## CaRu3SnGe in P-6m2, hexagonal
DFT-r2SCAN results
remark: doubtful
average volume per atom: 19 Å^3/atom

## SrPbFeBiO6 in F-43m, cubic, constrained to the SrPbFeNbO6 lattice
vdW-DF results
density of electronic states g(E) within roughly 0.2 eV on either side of the Fermi level: 0.185 states/eV per atom
spin polarization around the Fermi energy: 2.69 %
largest atomic spin magnetic moment: 3.548 μB

## Si7C in P-4m2, tetragonal
DFT (LDA) results
average volume per atom: 17 Å^3/atom

## Cu2ZnI4 in P-42m
DFT-HSE06 results
calculated band gap: 2.8 eV
measured: Cu2ZnI4 (I-42m): band gap = 3.1 eV (film, optical absorption)

## CsC2O2 in C2/m, monoclinic, uniaxial [010] strain of -1.2%
DFT-PBEsol results
ε(0): 7

## TiMo2Pt2Al3 in P4mm, tetragonal
HISS+SOC results
calculated band gap: 0.0 eV

## Ca2SSe in R-3m, rhombohedral, uniaxial [0001] strain of -0.75%
mBJ results
calculated Eg (direct): 3.763 eV

## Nb2PtAl3 in P63/mmc, hexagonal
r2SCAN+rVV10 results
density of electronic states g(E) within roughly 0.4 eV on either side of the Fermi level: 0.389 states/eV per atom

## WRuNi2 in P4/mmm
MS-B86bl results
ΔEf: 0.0 eV/atom

## Pb2CdSSe2 in Imm2
SevenNet-l3i5 (machine-learned potential) results
remark: without LO-TO splitting
ω_max(Γ): 173 cm⁻¹

## YGeTe3 in P-31m, trigonal
r2SCAN+D3(BJ) results
remark: without LO-TO splitting
ω_max(Γ): 293 cm⁻¹

## ZrPtGa in P63/mmc, hexagonal
DFT-r2SCAN results
lowest zone-center optical phonon frequency (negative if imaginary): 50.26 cm⁻¹

## Pt3Cd2 in C2/m, monoclinic
DFT-PBEsol results
cell length a: 4.994 Å
b lattice parameter: 2.873 Å
c-axis lattice parameter: 11.48 Å
crystal density: 16.52 g cm⁻³
average nearest-neighbor distance: 2.801 Å
mean bond length at the Cd site for 12-fold coordination: 2.848 Å

## K3AgCl4 in Cmmm, orthorhombic, constrained to the K3NaCl4 lattice
DD-PBE0 results
calculated Eg (direct): 6.620 eV

## Ta2Si in P-3m1, trigonal
DFT-PBEsol results
average volume per atom: 17 Å^3/atom

## TiAu4 in I4/m
DFT-PBEsol results
remark: without LO-TO splitting
ω_max(Γ): 208 cm⁻¹